First-principles data

Formula & Space group & observed & Theory & Remark & Compression modulus [GPa] \\
\hline
Cl$_2$P$_2$TiZr & Pm, monoclinic & - & MACE-MPA-0+D3(BJ) (machine-learned potential) & - & 25 \\
AlSi$_2$SnY$_2$ & C2/m, monoclinic & - & PET-OMat-S (machine-learned potential) & - & 75 \\
scandium aluminate & R3c, rhombohedral & ScAlO3 (GdFeO3-type perovskite, Pnma): bulk modulus = 218 GPa (isothermal, from high-pressure compression) & SevenNet-l3i5 (machine-learned potential) & - & 185 \\
Au$_2$Ge$_2$Te$_5$ & P$\bar{3}$m1, trigonal & - & PET-OMAD-S (machine-learned potential) & doubtful: the cell is unstable against strain in DFT & 69 \\
ordered Sn$_{0.625}$Si$_{0.25}$Ge$_{0.125}$ & I$\bar{4}$2m, tetragonal & - & PET-MAD-S 1.6 (machine-learned potential) & - & 50 \\
AlGa$_2$InSb$_4$ & P3m1, trigonal & - & PBEsol & - & 48 \\
Al5GaN6 & P31m & - & SevenNet-l3i5+D3(BJ) (machine-learned potential) & - & 200 \\
In4Sb2AsP & P-42m & - & LDA & - & 54 \\
B1 calcium selenide & - & bulk modulus = 51 GPa (equation of state) & PET-MAD-S 1.6+D3(BJ) (machine-learned potential) & - & 52 \\
InGaAlP3 & P3m1 & - & PBE & - & 72 \\
zinc-blende ZnO & - & ZnO (P63mc): bulk modulus = 141.4 GPa & WC & - & 151 \\
CN$_2$Ta$_6$ & P312, trigonal & - & r²SCAN & - & 296 \\
TiInAlMgN$_4$ & P3m1, no. 156 & - & PBEsol & - & 168 \\
ordered Na$_{0.75}$Li$_{0.25}$H & Pm$\bar{3}$m, cubic & - & PBEsol & - & 27 \\
K4AgAuSb2 & C2/m & - & PBEsol & - & 20 \\
Cd2 S1 Se1 Te2 Zn2 & No. 6 & - & Stillinger-Weber (force field) & - & 61 \\
selenium monosulfide & C2, monoclinic & - & PBE+D3(BJ) & - & 20 \\
In6AlAs4Sb3 & Imm2 & - & PET-OMat-S (machine-learned potential) & - & 44 \\
CoGe$_2$Mn & P6/mmm, hexagonal & - & MACE-MPA-0 (machine-learned potential) & - & 133 \\
HfPt$_2$Se$_6$ & C2/m, monoclinic & - & MACE-MPA-0+D3(BJ) (machine-learned potential) & - & 44 \\
ordered Sn$_{0.75}$Si$_{0.25}$O$_2$ & P2, monoclinic & - & PBEsol & - & 209 \\
Al$_9$Ta$_2$Ti & C2/m, monoclinic & - & SevenNet-0 (machine-learned potential) & - & 121 \\
RuCoPtNi & P4mm & - & MACE-MPA-0 (machine-learned potential) & - & 221 \\
Hf5ZrNi3Pt3Ge6 & Pmm2 & - & PET-OMat-S (machine-learned potential) & - & 140 \\